Task: estimate the HSE06 result for the (11-20) surface of CaHgBr2 in R-3m (8.3 Å film).
Answer: ionization energy 5.6 eV

Q: What does PBE0 give for a neutral native bromine interstitial in TaCl$_3$Br in Immm (30-atom cell)?
A: The calculated widest gap near the Fermi level is 2.104 eV, the calculated gap between filled and empty levels is 2.104 eV, the net spin moment of the cell is 1 μB and the largest spin moment on one atom is 0.315 μB.

Q: What does EAM (force field) give for intermetallic Cu$_5$Al$_4$ in I4/mmm?
A: The volume is 14 Å³/atom.

Task: estimate the HSEsol result for Ba2CaRuO6 in Fm-3m (remark: not the ground state).
Answer: volume 14 Å³/atom

Task: estimate the MACE-MPA-0 (machine-learned potential) result for BaMg3Ga2 in C2/m.
Answer: formation energy -0.3 eV/atom

Task: estimate the SCAN+rVV10 result for the (010) surface of Na2CrF4 in P21/c (18.7 Å film).
Answer: net magnetic moment 0.6 μB/atom

Task: estimate the r2SCAN result for TaCoSi (tantalum cobalt silicide) in Pnma.
Answer: lattice constant a 6.180 Å, lattice constant b 3.630 Å and lattice constant c 6.973 Å

Task: estimate the r2SCAN result for intermetallic Co$_3$PdNi$_3$ in R3.
Answer: density of states within about 0.4 eV of the Fermi level 0.978 states/eV per atom, spin polarisation near the Fermi level -73.78 % and largest spin moment on one atom 2.010 μB

Q: What does PBEsol give for yttrium incorporated on the zirconium sublattice in ZrO$_2$ (zirconium oxide) in Pca2$_1$ (1 in 8)?
A: The substitution energy is 2.2 eV.

Task: estimate the revTPSS result for CaWO4 in P2/c.
Answer: calculated band gap 3.6 eV

Q: What does LDA give for ZnTe (zinc telluride) in C222?
A: The volume is 24 Å³/atom.
When ZnTe (F-43m) is measured, the volume is 28.22 Å³/atom (diffraction).

Task: estimate the LDA result for Br substituting for Po in HgAl2Po4 in I-4 (1 in 20) (remark: doubtful: it includes the strain energy of another functional's geometry).
Answer: substitution energy -0.8 eV